Calculated properties

With AM05, we obtain for B27 TiSi (-0.75% strain applied along the [001] axis) a volume of 14 Å³/atom.

With r²SCAN, we obtain for LaYLu2O6 [P4/mmm] a ΔEf of -3.3 eV/atom.

Calculations on PdCoNi6 [P4/mmm, No. 123] with GGA-PBE yield a volume of 12 Å³/atom.

Calculations on BAlN2 [P-4m2] with GGA-PBEsol yield a volume of 8 Å³/atom.

In experiments on IrSi (Pnma) at ambient pressure, the volume is 13.99 Å³/atom (diffraction). With LDA, we obtain for IrSi [F-43m, No. 216] (P = 12 GPa) a volume of 17 Å³/atom.

Calculations on CsPb2I5 [I4/mcm, No. 140] with PBEsol+D3 (remark: doubtful) yield a CBM effective mass of 0.36 m_0.

Calculations on HfZrO4 [P-4m2] with r²SCAN yield a lowest Γ-point phonon frequency excluding acoustic modes (imaginary reported as negative) of 77.23 cm⁻¹ and an average electronic part of the relative permittivity of 4.902.

In experiments on unstrained SnO (P4/nmm), the volume is 18.13 Å³/atom (296 K, diffraction). With LDA, we obtain for α-SnO [P4/nmm] (-0.8% biaxial strain in the (001) plane) a volume of 16 Å³/atom.